Computed values

At the r2SCAN meta-GGA level, Sc<sub>4</sub>Co<sub>2</sub>Pd in No. 166 shows a magnetic moment of 0.0 μB per atom.
According to r2SCAN+rVV10, Mn<sub>2</sub>TiS<sub>6</sub> in No. 12 has a magnetic moment of 0.0 μB per atom.
At the r2SCAN meta-GGA level, TiNb<sub>6</sub>V in No. 65 shows a magnetic moment of 0.1 μB per atom.
At the r2SCAN+rVV10 level, CaLa<sub>2</sub>Te<sub>2</sub> in No. 127 shows a magnetic moment of 0.0 μB per atom.
According to r2SCAN+rVV10, TlAgScBr<sub>6</sub> in No. 5 has a magnetic moment of 0.0 μB per atom.
According to r2SCAN meta-GGA, Cu6FeGeSe8 in F-43m has a magnetic moment of 0.2 μB per atom.
At the r2SCAN+U level, BiMn2InO6 in R3 shows a magnetic moment of 0.8 μB per atom.
According to r2SCAN meta-GGA, Ti<sub>6</sub>Co<sub>2</sub>N in No. 14 has a magnetic moment of 0.0 μB per atom.
At the r2SCAN+U level, V<sub>3</sub>OF<sub>5</sub> in No. 12 shows a magnetic moment of 0.0 μB per atom.
At the r2SCAN+U level, BaZnCoF<sub>6</sub> in No. 15 shows a magnetic moment of 0.3 μB per atom.
At the r2SCAN meta-GGA level, CaCu<sub>2</sub>F<sub>6</sub> in No. 139 shows a magnetic moment of 0.0 μB per atom.
According to r2SCAN+U, Ac<sub>3</sub>Ni<sub>2</sub>AlO<sub>9</sub> in No. 164 has a magnetic moment of 0.1 μB per atom.
According to r2SCAN meta-GGA, Ce<sub>3</sub>Ti<sub>2</sub>N<sub>6</sub> in No. 139 has a magnetic moment of 0.0 μB per atom.
At the r2SCAN+U level, UMoO5 in Pcca shows a magnetic moment of 0.0 μB per atom.
At the r2SCAN+U level, Ag<sub>5</sub>Fe<sub>2</sub>F<sub>12</sub> in No. 12 shows a magnetic moment of 0.0 μB per atom.
According to r2SCAN+rVV10, Cs<sub>2</sub>NpI<sub>5</sub>Br in No. 107 has a magnetic moment of 0.0 μB per atom.
At the r2SCAN meta-GGA level, CuSn(PO<sub>4</sub>)<sub>2</sub> in No. 11 shows a magnetic moment of 0.0 μB per atom.
At the r2SCAN meta-GGA level, UNiAl in No. 189 shows a magnetic moment of 0.0 μB per atom.
At the r2SCAN+U level, Na3NpF8 in I4/mmm shows a magnetic moment of 0.2 μB per atom.
Experimentally, CeSi (Pnma) has a saturation moment per atom of 0.875 μB (orthorhombic FeB-type, single crystal). According to r2SCAN meta-GGA, CeSi (cerium monosilicide) in No. 62 has a magnetic moment of 0.7 μB per atom.
At the r2SCAN meta-GGA level, PtAu(SO<sub>4</sub>)<sub>2</sub> in No. 12 shows a magnetic moment of 0.0 μB per atom.
At the r2SCAN+U level, perovskite CrPuO<sub>3</sub> shows a magnetic moment of 0.0 μB per atom.
According to r2SCAN meta-GGA, PaTcH<sub>5</sub> in No. 71 has a magnetic moment of 0.0 μB per atom.
At the r2SCAN meta-GGA level, CeGdCu2O2Te2 in P4mm shows a magnetic moment of 0.0 μB per atom.